Calculated properties

r²SCAN run on ClFHfO (P42/mmc) finished: ρ_calc = 5.06 g cm⁻³, crystal binding energy relative to isolated atoms = 5.99 eV per atom
r2SCAN+U run on Ba3Co3O8 (Amm2) finished: net magnetization = 0.00 μB per atom
r2SCAN+U run on Ra11VO13 (P4/mmm) finished: V/N = 21.5 Å3/atom
r2SCAN+U run on thallous fluoride (Fm-3m), no spin finished: calculated energy gap = 2.38 eV
DD-r2SCANH with spin-orbit coupling run on CaPb2TeO6 (C2/c) finished: difference between the lowest direct and fundamental band gaps (E_dir − E_g) in DD-r2SCANH = 0.04 eV
PBEsol run on magnesium iron phosphide (MgFe2P2) (Pbcm) finished: largest atomic magnetic moment = 1.09 Bohr magnetons, saturation magnetic polarisation J_s = 0.00 T, magnitude of the spin polarisation P at the Fermi energy = 0.0 %, energy by which FM order is favored over the best competing order = -21 meV per magnetic atom
HSE06 run on cesium gold arsenide (Cs2Au3As2) (P-3m1) finished: calculated min. direct gap = 2.06 eV
r²SCAN run on BaCaO6SrW (F-43m) finished: net magnetization = 0.00 μB per atom
PET-MAD, in a cluster expansion on structures that the potential relaxed and DFT didn't run on Pd-Pt-Cu compound Pd2PtCu (Cmmm), pair: Cu Pt finished: critical temperature for disordering predicted by a machine-learned interatomic potential's cluster expansion = 870 K, temperature at which the structure becomes fully disordered in a cluster expansion trained on machine-learning potential energies = 880 K, fraction of antisite defects at 1000 K (ML potential cluster expansion) = 50 %, cluster-expansion ordering energy based on a machine-learned interatomic potential = 24 meV/atom
r²SCAN run on lithium manganese copper phosphide (Li2Mn3CuP3) (P-4m2) finished: largest atomic magnetic moment = 3.78 Bohr magnetons, saturation magnetic polarisation J_s = 0.00 T, energy by which FM order is favored over the best competing order = -500 meV per magnetic atom
derived from r2SCAN and from AFQMC on cohesion (with the RPA's size correction) run on NaLiZnO2 (P3m1) finished: volumetric cohesive energy from auxiliary-field quantum Monte Carlo = 0.347 eV/Å³
PBE run on zirconium iron gallium silicide (Zr3Fe3Ga2Si) (P-62m) finished: bulk modulus = 133 GPa
r²SCAN run on lithium cadmium phosphide (LiCdP7) (P321) finished: V/N = 28.0 Å3/atom
PBEsol run on zircon-type europium(III) arsenate finished: PBEsol energy gap between non-f states at the valency found in the Hubbard-I limit = 4.1 eV
r2SCANh run on cesium aluminum titanium sulfide (CsAlTiS4) (I-4) finished: calculated min. direct gap = 2.94 eV, ρ_calc = 2.67 g cm⁻³
HSE06 run on antifluorite sodium selenide (Fm-3m) finished: calculated energy gap = 3.00 eV
PBE run on MnPdGe (P-62m) finished: largest atomic magnetic moment = 3.43 Bohr magnetons, saturation magnetic polarisation J_s = 0.84 T, magnitude of the spin polarisation P at the Fermi energy = 49 %, energy by which FM order is favored over the best competing order = 87 meV per magnetic atom [lab value: net moment = 1.17 μB/atom (at 6 K)]
HSE06 run on YbTaO4 (C2/c) finished: calculated min. direct gap = 4.61 eV
PBE run on GdHO (F-43m) finished: V/N = 13.0 Å3/atom
r²SCAN run on CSU3 (Cm) finished: net magnetization = 0.00 μB per atom
r²SCAN run on WCoBe2 (P4mm) finished: net magnetization = 0.00 μB per atom
r2SCAN+D4 run on SCl4 (P-1) finished: V/N = 28.7 Å3/atom
r2SCAN+U run on Cl2ITi (P1) finished: calculated energy gap = 1.56 eV
r²SCAN run on lithium orthozirconate (Cmcm) finished: ρ_calc = 3.19 g cm⁻³, decomposition energy (negative if stable) = 58 meV/atom, crystal binding energy relative to isolated atoms = 5.18 eV per atom [lab value: Li4ZrO4 (monoclinic, Cc): density = 3.86 g/cm³]